First-principles data

Compound; Symmetry; System; Functional; Remark; Result; observed
NbW2MoSe8; Pmm2; neutral W vacancy (site 2 of 2), 24-atom cell, from the pure elements; MACE-MPA-0 (machine-learned potential); doubtful: it includes the strain energy of another functional's geometry; formation energy 2.81 eV; -
rhombohedral Sc2GaAlS6; R3; -; DFT-PBEsol; -; "calculated widest gap near the Fermi level 1.462 eV; calculated gap between filled and empty levels 1.462 eV"; -
Si3CGe2; Cm; neutral Ge-on-Si antisite (next to 1 C), 30-atom cell; DFT-PBEsol; -; largest shift of a host atom 0.061 Å; -
tetragonal WNi; P4/mmm; (110) surface plane, slab thickness = 3.7 Å; DFT (LDA); doubtful: it includes the strain energy of another functional's geometry; surface energy 2.99 J/m2; -
hexagonal LuAuGe; P63mc; (11-20) surface plane, slab thickness = 6.5 Å; DFT-PBE; -; density of states within about 0.2 eV of the Fermi level 0.560 states/eV per atom; -
C15 ZrV2; Fd-3m; manganese replacing vanadium, 1/16 substitution; DFT-PBEsol; -; "lattice constant a 7.246 Å; mean distance from the doped site to its 6 nearest neighbours 2.442 Å; change in volume per atom -0.609 %"; -
Hf2P2S; P-3m1; -; PET-OMat-S (machine-learned potential); -; formation energy -0.82 eV/atom; -
lautite (CuAsS); Pnma; (010) surface, 7.7 Å film; DFT-PBE; -; "mean distance to the nearest neighbour 2.259 Å; distance between the film's outermost nuclei 6.036 Å; shortest distance between two atoms 2.227 Å"; -
NiCu; -; (001) film, about 8 Å thick ({311} on the underlying cubic axes), with Fe for the outermost Cu; DFT (LDA); -; "mean distance to the nearest neighbour 2.359 Å; height between the outermost atoms 7.021 Å; distance from a replaced site to the nearest atom of the rest of the film 2.339 Å"; -
tetragonal In5PAs4; I-4m2; (100) surface plane, slab thickness = 6.4 Å; DFT-PBEsol; -; surface energy 0.61 J/m2; -
monoclinic Sn3Si3N8; Pm; boron replacing silicon (site 1 of 3), 1/6 substitution; DFT-PBEsol; -; "net spin moment of the cell 1 μB; largest spin moment on one atom 0.147 μB"; -
rhombohedral PbTiCl6; R3; sheet, thickness of 2 layers; HSE03; doubtful: the cells may differ in a second way, such as a distortion that only some of them made, so their differences needn't come from the stated change; calculated band gap 2.85 eV; -
rhombohedral Cd4ZnTe5; R3m; -; bond-order (force field); -; lowest optical phonon at the zone centre (negative if imaginary) 27.84 cm⁻¹; -
BeZnSTe; R3m; (11-20) surface, 7.8 Å film; DFT-PBE; -; "mean distance to the nearest neighbour 2.253 Å; distance between the film's outermost nuclei 7.005 Å; shortest distance between two atoms 2.079 Å"; -
orthorhombic lithium sulfide; Immm; chlorine replacing sulfur, +3.6% biaxial strain in the (110) plane, 1/16 doping; DFT-PBE; -; "lattice constant a 4.002 Å; lattice constant b 4.177 Å; lattice constant c 5.907 Å; mean distance from the doped site to its 8 nearest neighbours 2.721 Å; change in volume per atom 0.160 %"; -
AuHO2; Pmn21; -; DFT (LDA); -; calculated smallest direct gap 1.443 eV; -
trigonal tin dioxide; P3221; (0001) surface plane, slab thickness = 10.4 Å; MACE-MPA-0 (machine-learned potential); -; surface energy 0.35 J/m2; -
trigonal WCrPN; P3m1; -; PET-OMat-S (machine-learned potential); -; bulk modulus 230 GPa; -
cubic Al3InSb4; P-43m; neutral aluminum antisite on the indium site, 32-atom supercell, referenced to the pure elements; DFT-PBE; doubtful; formation energy -0.14 eV; -
orthorhombic Nb3CN2; Amm2; (010) surface plane, slab thickness = 18.3 Å; PET-MAD-S 1.6 (machine-learned potential); -; surface energy 3.02 J/m2; -
HfGeTe4; Cmc21; (110) surface, 11.5 Å film; PBE0@PBE; -; calculated smallest direct gap 1.682 eV; -
tetragonal RhCuAl4; I422; neutral aluminum monovacancy, 24-atom supercell; DFT-PBE; -; "mean outward shift of the defect site's first shell of neighbours -0.017 Å; largest shift of a host atom 0.192 Å"; -
trigonal Ge7C; P3m1; neutral germanium monovacancy (site 3 of 7), 32-atom supercell; DFT (LDA); -; density of states within about 0.4 eV of the Fermi level 0.241 states/eV per atom; -
germanium carbide; -; neutral carbon monovacancy in a sheet, germanium-rich, 32 atoms/cell; RPBE+D3; doubtful; formation energy 3.45 eV; -
hexagonal SiSn; P63mc; (10-10) surface plane, 7.3 Å thick hydrogen-passivated film; DFT-r2SCAN; -; calculated smallest direct gap 1.218 eV; -
tetragonal Ru2PtNi; P4mm; (110) surface plane, slab thickness = 7.6 Å; DFT-PBE; -; work function 5.08 eV; -
orthorhombic cobalt ditelluride; Pnnm; (010) surface plane, slab thickness = 9.3 Å; DFT-r2SCAN; doubtful: it includes the strain energy of another functional's geometry; surface energy 0.31 J/m2; -
TiO2; Pnma; (001) surface, 9.0 Å film; optB88-vdW; -; ionization potential 6.61 eV; TiO2 (P42/mnm): ionisation energy = 7.57 eV (single crystal, (001) face, UPS work function plus XPS valence-band edge)
BN; -; (110) film, about 8 Å thick, with Al for the outermost B; DFT-PBEsol; -; electron affinity 2.75 eV; -
trigonal Ta2VN3; P3; -; DFT-r2SCAN; -; formation energy -1.28 eV/atom; -
HfSn2GeO8; Pm; neutral O vacancy (site 2 of 8), 24-atom cell; DFT-PBE; doubtful; calculated widest gap near the Fermi level 0.841 eV; -
TaNbTiVO8; Cm; -; DFT (LDA); -; "mean distance from Nb to its 6 nearest neighbours 2.003 Å; mean distance from Ta to its 6 nearest neighbours 1.980 Å"; -